Calculated properties

RbCuPtS3 (P-31m) by r2SCAN -> bulk modulus B 59 GPa
Cs2NaAlAs2 (Ibam) by r2SCAN+rVV10 -> bulk modulus B 23 GPa
Er6RuPd2 (#189) by r2SCAN -> bulk modulus B 76 GPa
calcium diazenide (#139) by r2SCAN -> bulk modulus B 87 GPa [lab value: bulk modulus 89 GPa (298 K, synchrotron powder XRD in a diamond-anvil cell)]
Hf2Te3 (P3m1) by r2SCAN+D4 -> bulk modulus B 37 GPa
CoNi6N (R-3) by r2SCAN -> bulk modulus B 208 GPa
Au3VTe4 (#215) by r2SCAN+rVV10 -> bulk modulus B 31 GPa
ScRhSi (#62) by r2SCAN -> bulk modulus B 159 GPa
ZnTeO4 (#13) by PBEsol -> bulk modulus B 139 GPa
Bi2NiO6 (#149) by r2SCAN+U -> bulk modulus B 141 GPa
Mn5Co8Ir2Si5 (#87) by r2SCAN -> bulk modulus B 241 GPa
TaS2Cl2 (#2) by r2SCAN -> bulk modulus B 21 GPa